Simulation summary

chromium vanadate (CrVO4) in P-421m, under biaxial strain of +2.4% in the (100) plane by PBE -> lattice constant c 5.888 Å, density 4.572 g/cm³, mean distance to the nearest neighbour 1.903 Å, shortest distance from Cr to its first shell of neighbours 1.948 Å, longest distance from Cr to its first shell of neighbours 1.988 Å, strain normal to the (100) plane -2.989 %
HfNbC2 in P4/mmm, under biaxial strain of -1.6% in the (100) plane by PBE -> lattice constant c 4.480 Å, density 10.59 g/cm³, mean distance to the nearest neighbour 2.240 Å, shortest distance from C to its first shell of neighbours 2.240 Å, longest distance from C to its first shell of neighbours 2.274 Å, strain normal to the (100) plane 0.940 %
SrGaGeH in P3m1, under biaxial strain of +1% in the (10-10) plane by PBE -> lattice constant c 5.079 Å, density 4.774 g/cm³, mean distance to the nearest neighbour 2.162 Å, shortest distance from H to its first shell of neighbours 1.808 Å, longest distance from H to its first shell of neighbours 1.808 Å, strain normal to the (10-10) plane -0.449 %
CdZnO2 in P-4m2, +0.75% uniaxial strain along [100] by PBE -> lattice constant c 4.924 Å, density 6.008 g/cm³, mean distance to the nearest neighbour 2.066 Å, shortest distance from Cd to its first shell of neighbours 2.216 Å, longest distance from Cd to its first shell of neighbours 2.217 Å, mean transverse strain -0.328 %
gallium fluoride (GaF3) in R-3c by r2SCAN (remark: doubtful: two programs disagree under PBEsol) -> lattice constant c 13.16 Å, mean distance to the nearest neighbour 1.897 Å [experiment: a = 5, c = 12.97 Å (VF3 type)]
NbWTe4 in P-6m2, [11-20] axis strained uniaxially by -3% by rev-vdW-DF2 -> lattice constant c 14.04 Å, density 8.481 g/cm³, mean distance to the nearest neighbour 2.760 Å, shortest distance from Nb to its first shell of neighbours 2.786 Å, longest distance from Nb to its first shell of neighbours 2.804 Å, mean transverse strain 0.945 %
LuOs3B2 in P6/mmm, -0.8% biaxial strain in the (10-10) plane by r2SCAN -> lattice constant c 2.987 Å, density 16.35 g/cm³, mean distance to the nearest neighbour 2.312 Å, shortest distance from B to its first shell of neighbours 2.178 Å, longest distance from B to its first shell of neighbours 2.178 Å, strain normal to the (10-10) plane 0.765 % [experiment: unstrained LuOs3B2 (P6/mmm): a = 5.449, c = 3.058 Å (polycrystal, 295 K, powder XRD)]
ordered W0.5Mo0.5O3 in P4mm, [100] axis strained uniaxially by +0.8% by PBE -> lattice constant c 4.093 Å, density 5.376 g/cm³, mean distance to the nearest neighbour 1.817 Å, shortest distance from O to its first shell of neighbours 1.710 Å, longest distance from O to its first shell of neighbours 1.911 Å, mean transverse strain -0.349 %
ReMoO6 in P4mm, [100] axis strained uniaxially by +2% by PBEsol -> lattice constant c 3.792 Å, density 5.782 g/cm³, mean distance to the nearest neighbour 1.849 Å, shortest distance from O to its first shell of neighbours 1.805 Å, longest distance from O to its first shell of neighbours 1.988 Å, mean transverse strain -0.712 %
LaH2F in P6/mmm, [11-20] axis strained uniaxially by +0.8% by PBEsol -> lattice constant c 4.609 Å, density 3.863 g/cm³, mean distance to the nearest neighbour 2.338 Å, shortest distance from La to its first shell of neighbours 2.305 Å, longest distance from La to its first shell of neighbours 2.399 Å, mean transverse strain -0.124 %
LiMg in P-6m2, under biaxial strain of +0.75% in the (10-10) plane by PBE -> lattice constant c 5.104 Å, density 1.210 g/cm³, mean distance to the nearest neighbour 3.104 Å, shortest distance from Li to its first shell of neighbours 3.104 Å, longest distance from Li to its first shell of neighbours 3.138 Å, strain normal to the (10-10) plane -0.691 %
Ba6AgIn in P-6m2, under an applied pressure of 1.5 GPa by PBEsol (remark: doubtful) -> lattice constant c 5.802 Å, mean distance to the nearest neighbour 3.586 Å, shortest distance from In to its first shell of neighbours 3.580 Å
Ge2ScGaTe5 in R3m by rev-vdW-DF2 (remark: doubtful) -> lattice constant c 52.41 Å
ordered PbMo0.5W0.5O4 in I-4, [110] axis strained uniaxially by -2% by PBEsol -> lattice constant c 12.02 Å, density 7.759 g/cm³, mean distance to the nearest neighbour 1.919 Å, shortest distance from Pb to its first shell of neighbours 2.565 Å, longest distance from Pb to its first shell of neighbours 2.635 Å, mean transverse strain 0.695 % [experiment: unstrained PbMo0.5W0.5O4 (alloy, tungstenian wulfenite (chillagite), I41/a): density 7.5 g/cm³ (single crystal, natural mineral, specific gravity, W:Mo about 1:1)]
PbSiAs2 in R3m by PBEsol (remark: doubtful) -> lattice constant c 18.86 Å
Ti2CN in P4/mmm, [100] axis strained uniaxially by +1% by PBEsol -> lattice constant c 4.242 Å, density 5.244 g/cm³, mean distance to the nearest neighbour 2.121 Å, shortest distance from Ti to its first shell of neighbours 2.121 Å, longest distance from Ti to its first shell of neighbours 2.132 Å, mean transverse strain -0.208 %
TaRhCo2 in P4/mmm, under biaxial strain of +1.5% in the (100) plane by PBEsol -> lattice constant c 3.700 Å, density 13.14 g/cm³, mean distance to the nearest neighbour 2.599 Å, shortest distance from Ta to its first shell of neighbours 2.599 Å, longest distance from Ta to its first shell of neighbours 2.637 Å, strain normal to the (100) plane -1.419 %
HfMoCN in P3m1 by r2SCAN (remark: doubtful) -> lattice constant c 5.511 Å, mean distance from the Hf site to its 6 nearest neighbours 2.270 Å
silver copper sulfide (AgCuS) in P4/nmm, under biaxial strain of +3.6% in the (100) plane by PBEsol -> lattice constant c 6.221 Å, density 7.206 g/cm³, mean distance to the nearest neighbour 2.460 Å, shortest distance from Ag to its first shell of neighbours 2.610 Å, longest distance from Ag to its first shell of neighbours 2.975 Å, strain normal to the (100) plane -4.699 % [experiment: unstrained AgCuS (stromeyerite, Cmcm): density 6.194 g/cm³ (X-ray density)]
RuAl2 in I4/mmm, [100] axis strained uniaxially by -1% by PBE -> lattice constant c 8.500 Å, density 6.132 g/cm³, mean distance to the nearest neighbour 2.603 Å, shortest distance from Ru to its first shell of neighbours 2.603 Å, longest distance from Ru to its first shell of neighbours 3.163 Å, mean transverse strain 0.285 % [experiment: unstrained RuAl2 (Fddd): density 6.206 g/cm³ (X-ray)]
Nb2WMo2 in I4/mmm, [100] axis strained uniaxially by -3% by PBE -> lattice constant c 16.32 Å, density 11.35 g/cm³, mean distance to the nearest neighbour 2.757 Å, shortest distance from Nb to its first shell of neighbours 2.770 Å, longest distance from Nb to its first shell of neighbours 3.367 Å, mean transverse strain 0.808 %
CeCu2SiGe in I4mm, under biaxial strain of +1.6% in the (100) plane by PBEsol -> lattice constant c 9.996 Å, density 7.343 g/cm³, mean distance to the nearest neighbour 2.532 Å, shortest distance from Cu to its first shell of neighbours 2.358 Å, longest distance from Cu to its first shell of neighbours 2.462 Å, strain normal to the (100) plane -1.014 %
ordered Na0.5Li0.5MgPdH3 in P-3m1 by PBE (remark: doubtful) -> lattice constant c 6.514 Å
Sr2PbTiO6 in P4mm, [100] axis strained uniaxially by +0.5% by PBEsol -> lattice constant c 9.019 Å, density 6.236 g/cm³, mean distance to the nearest neighbour 2.096 Å, shortest distance from O to its first shell of neighbours 1.748 Å, longest distance from O to its first shell of neighbours 2.104 Å
Ag6ZnIn in P4/mmm, -1.6% uniaxial strain along [100] by PBE -> lattice constant c 8.364 Å, density 9.543 g/cm³, mean distance to the nearest neighbour 2.884 Å, shortest distance from In to its first shell of neighbours 2.934 Å, longest distance from In to its first shell of neighbours 3.018 Å, mean transverse strain 0.707 %
cadmium antimonide (CdSb) in P4/mmm by r2SCAN (remark: doubtful) -> lattice constant c 11.97 Å
ordered SrS0.25Se0.75 in R-3m, [11-20] axis strained uniaxially by -1% by PBE -> lattice constant c 43.40 Å, density 4.253 g/cm³, mean distance to the nearest neighbour 3.103 Å, shortest distance from Sr to its first shell of neighbours 3.058 Å, longest distance from Sr to its first shell of neighbours 3.140 Å, mean transverse strain 0.258 %
PtPN3 in Amm2 by PBEsol (remark: doubtful) -> lattice constant c 10.29 Å
Sn2Si3Ge5 in I-4m2, -1.5% biaxial strain in the (100) plane by PBEsol -> lattice constant c 28.39 Å, density 4.849 g/cm³, mean distance to the nearest neighbour 2.459 Å, shortest distance from Sn to its first shell of neighbours 2.570 Å, longest distance from Sn to its first shell of neighbours 2.587 Å, strain normal to the (100) plane 1.036 %
In2GaN3 in P-3m1, under biaxial strain of +2.25% in the (10-10) plane by LDA -> lattice constant c 7.956 Å, density 8.171 g/cm³, mean distance to the nearest neighbour 2.166 Å, shortest distance from Ga to its first shell of neighbours 2.064 Å, longest distance from Ga to its first shell of neighbours 2.241 Å, strain normal to the (10-10) plane -1.544 %
cesium oxide (Cs2O) in R-3m, [1-100] axis strained uniaxially by -3% by PBE -> lattice constant c 22.57 Å, density 4.027 g/cm³, mean distance to the nearest neighbour 2.833 Å, shortest distance from O to its first shell of neighbours 2.833 Å, longest distance from O to its first shell of neighbours 2.906 Å, mean transverse strain 0.879 % [experiment: unstrained Cs2O (R-3m): a = 4.256, c = 18.99 Å (X-ray powder diffraction); unstrained Cs2O (anti-CdCl2 type, R-3m): density 4.6 g/cm³ (powder, directly observed, not X-ray density)]
GdCuSb2 in P4/nmm, under biaxial strain of -1.5% in the (100) plane by PBE -> lattice constant c 9.799 Å, density 8.395 g/cm³, mean distance to the nearest neighbour 2.889 Å, shortest distance from Gd to its first shell of neighbours 3.182 Å, longest distance from Gd to its first shell of neighbours 3.296 Å, strain normal to the (100) plane 1.335 %